DFT results

Compound	Space group	System	experiment	Theory	Result
Ti2GeO6	C222	-	-	DFT (PBEsol)	maximum first-shell Ge–neighbour separation r_max 1.743 angstrom
Ti2ZrBa3O9	Pmm2	+3.6% equibiaxial strain in (001)	-	HSEsol	calculated electronic band gap 3.39 eV
Co7Mo3Nb2Ti	R3m	-	-	MACE-MPA-0 (machine-learned potential)	enthalpy of formation -0.13 eV per atom
Ga4TeSe2S	R3m	-	-	r2SCAN+D4	calculated lowest direct bandgap 0.753 eV
GeGa2Te4	R-3m	-	-	DFT-LDA	atomic volume 25.5 Å^3/atom
Zr2HfO6	I4/mmm	-	-	DFT (PBEsol)	enthalpy of formation -3.55 eV per atom
Cu2GaAlO4	Pnnm	-	CuAl0.5Ga0.5O2 (alloy, R-3m): band gap = 2.84 eV (optical absorption)	HSEsol	calculated electronic band gap 2.98 eV
BeNaSb	P63/mmc	-	-	HSE06@PBE	calculated electronic band gap 1.48 eV